Calculated properties

KZnCoH₆ (potassium zinc cobalt hydride) (space group P312, no. 149), cell parameters taken from RbZnCoH₆; r²SCAN; second-order elastic constant C33: 45.56 GPa; second-order elastic constant C44: 6.31 GPa; Voigt-Reuss-Hill Poisson ratio ν_VRH: 0.286; polycrystalline P-wave velocity: 4.394 km/s; polycrystalline shear wave velocity: 2.407 km/s; θ_D^el: 355.7 K
Y₈CoAg₂ intermetallic (space group C2/m, no. 12), uniaxial strain ∥ [001]: +1.5%; optPBE-vdW; N(E) within ~0.4 eV of E_F: 1.021 states/eV per atom
BaPb₃S₄ (barium lead sulfide) (space group Cmmm, no. 65); r²SCAN; formation energy per atom: -1.1 eV atom⁻¹
SiH3F (space group P21/c), +0.75% shear strain between [001] and [010]; TASK (remark: doubtful); directionally averaged hole effective mass (harmonic mean): 3.034 m_0
C2H4N2Se2 (space group P21/c); r²SCAN+D3(BJ); m_e*: 1.10 m_0
Ti8Ir3Cu5 (space group P4mm); GGA-PBEsol; formation energy per atom: -0.3 eV atom⁻¹
Co₂PtNi₂Al₅ intermetallic (space group P4/mmm, no. 123); r²SCAN; D_calc: 7.781 g/cc; average nearest-neighbor distance ⟨d_NN⟩: 2.485 Å
ZrHfSTeSe₂ (space group Pm, no. 6), (100) in-plane biaxial strain of -2.25%; r²SCAN+D3(BJ); a: 6.429 Å; cell length b: 3.701 Å; c lattice constant: 6.413 Å; D_calc: 6.393 g/cc; average nearest-neighbor distance ⟨d_NN⟩: 2.620 Å; shortest Te nearest-neighbour distance: 2.872 Å
RuNiCo₄ intermetallic (space group C2/m, no. 12), cell parameters taken from RuIrCo₄; HSE; net spin moment: 1.8 μ_B/atom
BaBiPS4 (space group C2/m), on the lattice of BaBiBS4; r²SCAN; N(E) within ~0.4 eV of E_F: 0.188 states/eV per atom
Nb4Ru2NiAl9 (space group P4mm); vdW-DF-C09 (remark: doubtful: it includes the strain energy of another functional's geometry); formation energy per atom: -0.3 eV atom⁻¹
iron(II) bromide (space group C2/m, no. 12), cell parameters taken from MnBr₂; r²SCAN+rVV10; maximum local spin moment: 3.628 μ_B [experiment: unstrained FeBr2 (CdI2-type, P-3m1): ordered moment = 4.4 μB (for Fe)]